Calculated properties

- ScInGa2O6 [P-3m1]: PBEsol (remark: without LO-TO splitting) top zone-centre optical mode 664 cm-1
- LiCd [#227], on the lattice of LiAl: r²SCAN (remark: without LO-TO splitting) top zone-centre optical mode 389 cm-1
- marcasite-type ruthenium diantimonide [#58], +2.4% biaxial strain in the (001) plane: PBE (remark: without LO-TO splitting) top zone-centre optical mode 211 cm-1
- magnesium metasilicate [#155]: r²SCAN (remark: without LO-TO splitting) top zone-centre optical mode 843 cm-1 [experiment: MgSiO3 (R-3): highest zone-centre phonon = 802 cm⁻¹ (powder, 293 K, Raman spectroscopy)]
- Ta3Mo5 [#47]: PET-MAD-S 1.6 (machine-learned potential) (remark: without LO-TO splitting) top zone-centre optical mode 220 cm-1
- δ1-molybdenum mononitride: PBEsol (remark: without LO-TO splitting) top zone-centre optical mode 514 cm-1
- La3Si2N3O4 [#119]: SevenNet-0 (machine-learned potential) (remark: without LO-TO splitting) top zone-centre optical mode 993 cm-1
- In2AuSb3 [#164]: SevenNet-l3i5 (machine-learned potential) (remark: without LO-TO splitting) top zone-centre optical mode 104 cm-1
- TaV3O8 [#65]: CHGNet 0.3.0 (machine-learned potential) (remark: without LO-TO splitting) top zone-centre optical mode 757 cm-1
- sodium hydride [#225]: PBE+D3(BJ) (remark: doubtful; without LO-TO splitting) top zone-centre optical mode 634 cm-1 [experiment: highest zone-centre phonon = 500.3 cm⁻¹ (powder, zone-centre TO phonon)]
- silver monoiodide-IV, +3% biaxial strain in the (001) plane: GFN1-xTB (tight binding) (remark: doubtful: it relaxed to a cell whose proportions differ from the given one's by over 8%; without LO-TO splitting) top zone-centre optical mode 130 cm-1 [experiment: AgI (P63mc): highest zone-centre phonon = 112 cm⁻¹ (nanostructure, Raman scattering)]
- Mn2AlSb [#4]: PET-OMat-S (machine-learned potential) (remark: without LO-TO splitting) top zone-centre optical mode 335 cm-1
- ScNbSi2 [Pmn21], -1.2% biaxial strain in the (010) plane: PET-MAD-S 1.6 (machine-learned potential) (remark: without LO-TO splitting) top zone-centre optical mode 442 cm-1
- Sn2Ga2Te5 [P-3m1]: rVV10 (remark: without LO-TO splitting) top zone-centre optical mode 150 cm-1
- ordered AlSe0.5S0.5 [#160]: PBE+D3(BJ) (remark: without LO-TO splitting) top zone-centre optical mode 477 cm-1
- La2RuInO6 [Fm-3m]: SevenNet-l3i5 (machine-learned potential) (remark: without LO-TO splitting) top zone-centre optical mode 793 cm-1
- Mg2Zn4S5Se [P3m1]: PET-OMat-S (machine-learned potential) (remark: without LO-TO splitting) top zone-centre optical mode 391 cm-1
- anti-NiAs-type niobium(III) nitride, +1% uniaxial strain along [0001]: MACE-MPA-0 (machine-learned potential) (remark: without LO-TO splitting) top zone-centre optical mode 601 cm-1
- W2MoSnS8 [#187]: GFN1-xTB (tight binding) (remark: doubtful: it relaxed to a cell whose proportions differ from the given one's by over 8%; without LO-TO splitting) top zone-centre optical mode 431 cm-1
- antifluorite dilithium sulfide, +2% biaxial strain in the (001) plane: AM05 (remark: without LO-TO splitting) top zone-centre optical mode 379 cm-1 [experiment: unstrained Li2S (Fm-3m): highest zone-centre phonon = 373 cm⁻¹ (powder, Raman spectroscopy)]
- TaMoN2 [#25]: PET-MAD-S 1.6 (machine-learned potential) (remark: without LO-TO splitting) top zone-centre optical mode 557 cm-1
- PbGe7 [P3m1]: MACE-MPA-0 (machine-learned potential) (remark: without LO-TO splitting) top zone-centre optical mode 259 cm-1
- Au3Ag2Cu2In2 [#156]: MACE-MPA-0 (machine-learned potential) (remark: without LO-TO splitting) top zone-centre optical mode 150 cm-1
- MoSeTe, sheet, +4.8% biaxial strain in its plane: Stillinger-Weber (force field) (remark: without LO-TO splitting) top zone-centre optical mode 379 cm-1
- ordered Ge0.875Si0.125 [#38], +2.25% shear strain between [001] and [100]: Tersoff (force field) (remark: without LO-TO splitting) top zone-centre optical mode 422 cm-1
- R8 Si [R-3], -2% biaxial strain in the (0001) plane: spline MEAM (force field) (remark: doubtful: this method may have relaxed the cell to another structure than the given one; without LO-TO splitting) top zone-centre optical mode 606 cm-1 [experiment: unstrained Si (Fd-3m): highest zone-centre phonon = 521 cm⁻¹ (at room temperature, by Raman spectroscopy)]
- In3AlGa2P6 [#157]: PBEsol (remark: without LO-TO splitting) top zone-centre optical mode 409 cm-1
- tungsten triselenide [#221]: PBE (remark: without LO-TO splitting) top zone-centre optical mode 227 cm-1
- rutile SnO2 [P42/mnm], -0.8% uniaxial strain along [001]: PBEsol (remark: without LO-TO splitting) top zone-centre optical mode 738 cm-1 [experiment: unstrained SnO2 (rutile, P42/mnm): highest zone-centre phonon = 777 cm⁻¹ (single crystal, B2g mode)]
- ordered Ge0.375Si0.625 [#38]: PBEsol (remark: without LO-TO splitting) top zone-centre optical mode 483 cm-1
- α-divanadium pentoxide [#59], at 0.5 GPa: r2SCAN+D3(BJ)-ATM (remark: without LO-TO splitting) top zone-centre optical mode 1044 cm-1 [experiment: V2O5 (layered V2O5 (PDF 41-1426), Pmmn) at ambient pressure: highest zone-centre phonon = 996 cm⁻¹ (powder, operando Raman spectroscopy)]
- B2 RuHf: PBEsol (remark: without LO-TO splitting) top zone-centre optical mode 172 cm-1